HfSiC₂ (P3m1, No. 156), +2% uniaxial strain along [0001], other dimensions held / AM05 / computed minimum direct band gap 1.194 eV
GeSi₃O₈ (P2/m, No. 10), +2% biaxial strain in the (001) plane / DFT (PBEsol) / computed minimum direct band gap 3.489 eV
ideal β-cristobalite SiO₂, +2.4% uniaxial strain along [111] / GW (G0W0@PBE) / computed minimum direct band gap 8.349 eV; vs experimental value: unstrained SiO2 (P42/mnm): optical gap = 8.75 eV (single crystal, 290 K, optical absorption threshold)
α-GeTe, +3% biaxial strain in the (0001) plane, other dimensions held / HSE06@PBE / computed minimum direct band gap 0.892 eV
YGaAl₂N₄ (P3m1, No. 156) / HSEsol / computed minimum direct band gap 3.469 eV
SiGe₇ (P-43m, No. 215) / B3PW91 / computed minimum direct band gap 1.028 eV
SnGeSb₄Te₈ (P2/m, No. 10), +1.5% uniaxial strain along [100] / DFT-LDA (remark: doubtful: the gap is so narrow that the bands may be crossed or inverted) / computed minimum direct band gap 0.053 eV
CdMgSSe (P3m1), +0.5% biaxial strain in the (11-20) plane / B3LYP / computed minimum direct band gap 2.553 eV
SnBiSbTe4, sheet, +1.5% biaxial strain in its plane / HSE06@PBE / computed minimum direct band gap 1.058 eV
CaCdBe6S8 (P-42m) / rSCAN / computed minimum direct band gap 3.398 eV
In3GaSe3S (P3m1), -4.5% biaxial strain in the (0001) plane / PBE+D2 / computed minimum direct band gap 1.267 eV
K2Te3 (Pnma), +3.6% shear strain between [010] and [001] / PW91 / computed minimum direct band gap 0.828 eV
BaCuTeF (P4/nmm, No. 129) / PBE0 / computed minimum direct band gap 2.578 eV; vs experimental value: band gap = 2.3 eV (P4/nmm, 298 K, bulk)
CNH6F, sheet / DFT (PBE) / computed minimum direct band gap 5.354 eV
LaBiFe2O6 (R32), spins alternating (0001) planes / DFT (PBEsol) / computed minimum direct band gap 0.503 eV; vs experimental value: LaBiFe2O6 (orthorhombic perovskite, Pnma): band gap = 2.17 eV (ceramic, UV-Vis-NIR diffuse reflectance)
W₃MoS₈ (Imm2, No. 44) / GFN1-xTB (tight binding) / computed minimum direct band gap 1.603 eV; vs experimental value: Mo0.25W0.75S2 (alloy, P63/mmc): band gap = 2.27 eV (1 layer, 300 K, scanning tunnelling spectroscopy)
Li₂TaVO₆ (R3, No. 146) / PW91 / computed minimum direct band gap 2.398 eV
HfSnSSe₃ (P3m1, No. 156) / PBE0 / computed minimum direct band gap 2.738 eV
LiAg₃O₂ (R-3m, No. 166) / HSE06 hybrid DFT / computed minimum direct band gap 1.891 eV
TaNb₂VO₁₀ (Pm, No. 6), -1% uniaxial strain along [010] / HSEsol / computed minimum direct band gap 3.260 eV
LaYO₃ (P-3m1, No. 164), +1.6% biaxial strain in the (0001) plane / HSE06@PBE / computed minimum direct band gap 5.600 eV
KScZr₂O₆ (I-42m, No. 121), on the lattice of KScTi2O6 / DFT (PBEsol) / computed minimum direct band gap 3.607 eV
Ga₇P₄As₃ (R3, No. 146), +1% biaxial strain in the (0001) plane / DFT (PBEsol) / computed minimum direct band gap 1.000 eV
In2GaAlN4 (P3m1), +1.6% biaxial strain in the (0001) plane / DFT-LDA / computed minimum direct band gap 0.647 eV
Ga₂SeS, 2D slab, +1.5% biaxial strain in its plane / MS2 / computed minimum direct band gap 2.529 eV
CdHgBe₃Se₅ (Imm2, No. 44) / vdW-DF2 / computed minimum direct band gap 1.397 eV
Ba₂LaNbO₆ (C2/m, No. 12) / vdW-DF-cx / computed minimum direct band gap 3.174 eV
Zn₃S₂Se (I-4m2, No. 119), -0.5% biaxial strain in the (001) plane / r2SCAN meta-GGA / computed minimum direct band gap 2.329 eV
Ge₃Si₃N₈ (P3, No. 143), +3% biaxial strain in the (11-20) plane / optB88-vdW / computed minimum direct band gap 3.112 eV
GeSn₅N₈ (Pm, No. 6), +4.5% shear strain between [001] and [010] / DFT (PBE) / computed minimum direct band gap 0.204 eV
Mg₆WTeO₁₂ (R-3, No. 148), on the lattice of Mg6TeSeO12 / DFT (PBEsol) / computed minimum direct band gap 3.532 eV
Cu2O (Pn-3m) / HSEsol / computed minimum direct band gap 1.907 eV; vs experimental value: band gap = 2.0 eV (cuprite)